First-principles data

KMnP [P4/nmm, No. 129]
functional: DFT-PBE
remark: not the ground state
cell volume per atom: 25.6 Å^3/atom
expt.: volume = 23.36 Å³/atom (diffraction)

lithium manganese(III) oxide [P1̄, No. 2]
functional: DFT-PBE
hole effective mass (harmonic mean over directions): 2.122 m_e
largest atomic spin magnetic moment: 3.477 μ_B
expt.: LiMnO2 (Pmmn): ordered moment = 3.69 μB (for Mn, at 11 K, by neutron diffraction, on a powder)

Ga2TeSe [P63mc], -3% biaxial strain in the (0001) plane
functional: r²SCAN+rVV10
remark: without LO-TO splitting
highest phonon wavenumber at q = 0 (without LO–TO splitting): 306 cm^-1

Ba2ScNbO6 [P4/mmm]
functional: DFT-PBEsol
theoretical energy band gap: 0.50 eV

Cu2InAlSe4 [I-4], +3% uniaxial strain along [100]
functional: GLLB-SC
hole effective mass (harmonic mean over directions): 0.251 m_e

MgSnO2 [Imma], -2.4% uniaxial strain along [010]
functional: r²SCAN+D3(BJ)
cell volume per atom: 16.2 Å^3/atom

La2IrIn8 [P4/mmm]
functional: DFT-r2SCAN
cell volume per atom: 25.3 Å^3/atom
expt.: volume = 24.79 Å³/atom (293 K, diffraction)

strontium titanate [Amm2, No. 38]
functional: DFT-HSE06
theoretical energy band gap: 3.40 eV
expt.: SrTiO3 (perovskite, Pm-3m): band gap = 3.3 eV

ZrRuSi [P-62m], +3% biaxial strain in the (11-20) plane, other dimensions held
functional: PET-MAD-S 1.6 (machine-learned potential)
strain energy: 34.36 meV per atom
average in-plane normal stress (+ tensile, − compressive): 11.01 GPa

MoSSe [P3m1, No. 156]
functional: HSE06@PBE
theoretical minimum direct band gap: 1.350 eV

SrPd2AsGe [I4mm]
functional: DFT-r2SCAN
near-Fermi-level density of states (DOS, window half-width ≈ 0.2 eV): 0.453 states/eV per atom

rock-salt KBr [Fm-3m]
functional: DFT-r2SCAN
theoretical minimum direct band gap: 5.068 eV
expt.: band gap = 7.3 eV (300 K)